Calculated properties

ZrTiO4 (I-4m2), +2.4% uniaxial strain along [110], other dimensions held / DFT (PBEsol) / mean nearest-neighbor separation 1.989 Å / distance from titanium to the closest atom in its first coordination shell 1.966 Å / longest Ti bond length in the first coordination shell 1.997 Å
CaZn2Sb2 (P-3m1), at 1 GPa / DFT (PBEsol) / calculated energy band gap 0.00 eV; vs measured: CaZn2Sb2 (P-3m1) at ambient pressure: band gap = 0.26 eV (polycrystal, thermal gap from the Seebeck maximum)
molybdenum rhenium selenide MoReSe$_4$, nanosheet / DFT (PBEsol) / DOS near E$_F$ (about ±0.2 eV) 0.416 states/eV per atom
CeNO$_4$ (Cmcm), -3% uniaxial strain along [100] / MACE-MPA-0 (machine-learned potential) / strain energy 2.134 meV per atom / uniaxial tensile stress (negative in compression) -1.450 GPa
In2CH2 (I-4m2) / vdW-DF-cx / ΔE$_f$ 0.74 eV atom⁻¹
strontium hafnium tin oxide Sr$_2$HfSnO$_6$ (Fm$\bar{3}$m) / WC / calculated direct gap E$_g$,dir 3.964 eV
ordered W$_{0.5}$Mo$_{0.5}$S$_2$ (P$\bar{6}$m2) / GW (G0W0@PBE) / calculated energy band gap 1.28 eV; vs measured: W0.5Mo0.5S2 (alloy, P63/mmc): band gap = 1.4 eV (photoluminescence at ambient conditions)
cuprite (cuprous oxide) / hybrid DFT (HSE06) / calculated energy band gap 1.78 eV; vs measured: band gap = 2.2 eV (direct)